Compound; Space group; System; Functional; Remark; Volume [Å³ per atom]; observed
Nb2Mo5; R-3m; -; PET-OMat-S (machine-learned potential); -; 16.4; -
Co2AgS4; Fd-3m; at 2.5 GPa; PBEsol; -; 15.5; -
AuCu3Sn4; P-3m1; -1% uniaxial strain along [11-20]; PBEsol; -; 19.3; -
TiNbSn2As2; P4mm; +1.5% biaxial strain in the (001) plane; r²SCAN; -; 20.4; -
K2NiF4-type dibarium stannate; -; -; SCAN; -; 16.4; volume 16.17 Å³/atom (diffraction)
Sr2PdLiAs2; P-6m2; +0.5% uniaxial strain along [010]; PBEsol; -; 23.0; -
MnCdAl2; I4/mmm; -; MACE-MPA-0 (machine-learned potential); not the ground state; 16.6; -
La3Cd2Sn2; Immm; -; MACE-MPA-0 (machine-learned potential); -; 31.1; -
Mg2Ge2Se3Te3; Cm; -; rev-vdW-DF2; -; 26.8; -
tetragonal chromium monoboride; -; at 15 GPa; SevenNet-l3i5 (machine-learned potential); -; 8.0; CrB (Cmcm) at ambient pressure: volume 8.50 Å³/atom (diffraction)
SrFe2Se6; P-31m; -; r²SCAN; doubtful; 25.1; -
TiPt3; Pmmn; -; PBEsol; -; 14.8; TiPt3 (P-3m1): volume 14.61 Å³/atom (diffraction)